- Pb4SnSe5 [R-3m], at 3 GPa: WC theoretical E_gap 0.00 eV
- AgCo4 [I4/m], +3% biaxial strain in the (001) plane, other dimensions held: PBEsol+DMFT largest paramagnetic-state d-shell local moment at long times 1.153 Bohr magnetons, largest instantaneous d-shell moment m_inst 1.722 Bohr magnetons, mass enhancement m*/m 3.287
- AuInGeSe2S2 [C2], +1.6% uniaxial strain along [100], other dimensions held: mTASK theoretical E_gap 1.79 eV
- inverse Heusler Mn2CoAl: DFT (PBEsol) (remark: doubtful) cell parameter a 5.650 Å, density ρ 7.211 g/cm³, avg. NN distance rNN 2.446 Å, min. Mn–1NN distance 2.446 Å, longest Mn–neighbour distance in the first coordination sphere 2.446 Å; vs measured: a = 5.839 Å (polycrystal, powder XRD)